Simulation summary

Q: What does r2SCAN+rVV10 give for cubic Hg4Pd (Im-3m)?
A: The bulk modulus B0 is 70 GPa.

Q: What does HSE06+D3 give for monoclinic MoLa3S6 (P21/m)?
A: The calculated VBM–CBM gap is 1.20 eV.

Task: estimate the r2SCAN meta-GGA result for cubic Ni2MnMg (Fm-3m).
Answer: bulk modulus B0 127 GPa

Q: What does r2SCAN+rVV10 give for monoclinic CoLa2Sb3 (P21/m)?
A: The average volume per atom is 28.2 Å3/atom.

Q: What does r2SCAN+rVV10 give for orthorhombic Ir2SnO7 (Immm) (remark: the magnetic order is undecided)?
A: The site magnetic moment (max.) is 0.80 Bohr magnetons, the net magnetization is 0.19 T, the magnitude of the spin polarisation P at the Fermi energy is 84 % and the energetic preference for ferromagnetism over the lowest-lying alternative ordering is -1 meV per magnetic atom.

Task: estimate the r2SCAN meta-GGA result for monoclinic Ga2LaLi3 (C2/m).
Answer: average volume per atom 19.9 Å3/atom

Task: estimate the r2SCAN meta-GGA result for orthorhombic PdRh2Si3 (P212121).
Answer: average volume per atom 13.2 Å3/atom

Q: What does r2SCAN+U give for orthorhombic NiY2SrO5 (P212121)?
A: The formation energy per atom is -3.12 eV atom⁻¹.

Q: What does r2SCAN meta-GGA give for CrTe2 (Pa-3)?
A: The magnetic moment is 0.00 μ_B/atom.
In experiments on CrTe2 (P-3m1), the saturation moment per atom is 0.7 μB (magnetisation).

Q: What does r2SCAN meta-GGA give for monoclinic CdCu2SiSeS3 (Cm)?
A: The bulk modulus B0 is 78 GPa.

Task: estimate the r2SCAN meta-GGA result for orthorhombic Ir4O7 (Imma) (spin-paired calculation).
Answer: formation energy per atom -0.69 eV atom⁻¹

Q: What does r2SCAN+rVV10 give for triclinic Fe2Re4O16(S2)·12H2O (P-1)?
A: The site magnetic moment (max.) is 3.79 Bohr magnetons, the net magnetization is 0.00 T and the energetic preference for ferromagnetism over the lowest-lying alternative ordering is -77.9 meV per magnetic atom.

Q: What does r2SCAN meta-GGA give for tetragonal W2Ge (I4/mmm)?
A: The crystallographic density Dx is 15.91 g/cm3, the energy above the lowest-energy combination of other phases is 335 meV atom⁻¹, the E_coh per atom is 6.27 eV atom⁻¹ and the D(EF) is 0.74 per eV per atom.

Task: estimate the r2SCAN meta-GGA result for monoclinic Li3BP2O8 (C2/c).
Answer: crystallographic density Dx 2.58 g/cm3, energy above the lowest-energy combination of other phases 26 meV atom⁻¹ and E_coh per atom 5.40 eV atom⁻¹
Experimentally, Li3BP2O8 (triclinic, P-1) has a density of 2.637 g/cm³ (X-ray density).

Q: What does r2SCAN+rVV10 give for rhombohedral Ge4TeSe3 (R3m)?
A: The crystallographic density Dx is 5.56 g/cm3, the energy above the lowest-energy combination of other phases is 65 meV atom⁻¹ and the E_coh per atom is 3.49 eV atom⁻¹.

Q: What does r2SCAN+rVV10 give for MgRu2Te5 (Pmn21)?
A: The crystallographic density Dx is 7.30 g/cm3, the energy above the lowest-energy combination of other phases is 57 meV atom⁻¹ and the E_coh per atom is 3.98 eV atom⁻¹.